DFT results

| formula | space group | case | functional | remark | result | observed |
|---|---|---|---|---|---|---|
| AlGaInSb3 | Imm2 | - | HSE06 hybrid DFT | - | calculated band gap 0.95 eV | - |
| B-phase VO2 | - | - | r2SCANh | the magnetic order is undecided | maximum magnetic moment on an individual atom 0.86 μ_B; magnetization 0.34 T; energy advantage of parallel spin alignment over the best alternative arrangement 0.0 meV per magnetic atom | - |
| ZrSi2O6 | C2/c | - | HSE06 hybrid DFT | - | net magnetization 0.00 Bohr magnetons per atom | - |
| ZnRb3H5 | I4/mcm | - | r2SCAN meta-GGA | - | calculated band gap 3.73 eV | - |
| (201)-oriented La3Ge surface | P42/n | - | DFT (PBEsol) | - | work function Φ 2.80 eV | - |
| La3RhPd | P21/c | - | r2SCAN meta-GGA | - | V/N 28.5 Å³/atom | - |
| (02-21)-oriented Al2NbTi3 surface | P-3m1 | - | r2SCAN meta-GGA | - | work function Φ 3.74 eV | - |
| kaolinite (Al2Si2O9H4) | - | - | r2SCAN+rVV10 | - | formation energy -2.46 eV/atom | formation enthalpy -4120 kJ/mol (powder, 298 K, drop-solution calorimetry in lead borate) |
| ordered SrBr1.6Cl0.4 | P4/n | - | r2SCAN meta-GGA | - | V/N 31.1 Å³/atom | - |
| LiAsTeO6 | P312 | - | r2SCAN meta-GGA | - | ρ 5.04 g/cm^3; E_hull (compound itself excluded from the hull) -5 meV/atom; cohesive energy 4.01 eV/atom | - |
| Ga3Ru4Mo | Im-3m | double counting: fixed, bands: r2scan, kelvin: 600 | r2SCAN+DMFT at 600 K with a fixed double counting, paramagnetic | - | DMFT bandgap Eg in the PM phase 0.0 eV; DMFT mass enhancement 1.12; coefficient of the T-linear electronic heat capacity per formula unit in DMFT 11.1 mJ/(mol K²); DMFT persistent local moment 0.07 μ_B; instantaneous local moment (DFT+DMFT) 1.663 μ_B | - |
| Ag3SrSb2 | P-3m1 | - | r2SCAN meta-GGA | - | net magnetization 0.00 Bohr magnetons per atom | - |
| Sc2Se2O10Te | P21/c | - | r2SCAN+rVV10 | - | net magnetization 0.00 Bohr magnetons per atom | - |
| H5IO6 | P21/c | - | r2SCAN+rVV10 | - | modulus of rigidity 18 GPa; Young's modulus (Y) 44 GPa | - |
| FeNa3O3 | P21/c | - | HSE06 hybrid DFT | - | calculated smallest valence-to-conduction band separation at the same k-point 3.85 eV | - |
| Ir2Y3Si3 | Cmcm | - | r2SCAN meta-GGA | - | V/N 19.0 Å³/atom | - |
| VBaN2 | Cmce | - | HSE06, on r2SCAN's cells | - | pressure coefficient of the HSE06 band gap -3.6 meV per GPa; HSE06 band gap volume deformation potential 0.34 eV | - |
| MgNa2Cl4 | Pbam | - | r2SCAN+rVV10 | - | net magnetization 0.00 Bohr magnetons per atom | - |
| Tl3Bi | P63/mmc | - | r2SCAN+rVV10 | - | ρ 11.12 g/cm^3; E_hull (compound itself excluded from the hull) -8 meV/atom; cohesive energy 2.42 eV/atom; DOS at EF 0.31 per eV per atom | - |
| NaTlS3 | Cmc21 | (110) surface | r2SCAN+rVV10 | - | surface formation energy 0.33 J m-2 | - |
| V3O5 | P2/c | - | r2SCAN+U | - | bulk modulus K 210 GPa | bulk modulus 269 GPa (single crystal, isothermal, linear PV fit, diamond anvil cell XRD) |
| Ga12PtHo4 | Im-3m | - | r2SCAN meta-GGA | 4f moments left out | net magnetization 0.00 Bohr magnetons per atom | - |
| ZrCrN2 | Pnma | - | r2SCAN meta-GGA | - | maximum magnetic moment on an individual atom 2.20 μ_B; magnetization 0.00 T; modulus of the electron spin polarization P(EF) 0.00 %; energy advantage of parallel spin alignment over the best alternative arrangement -249 meV per magnetic atom | - |
| Fe3NiP2 | Pmc21 | - | r2SCAN meta-GGA | the magnetic order is undecided | net magnetization 0.68 Bohr magnetons per atom | - |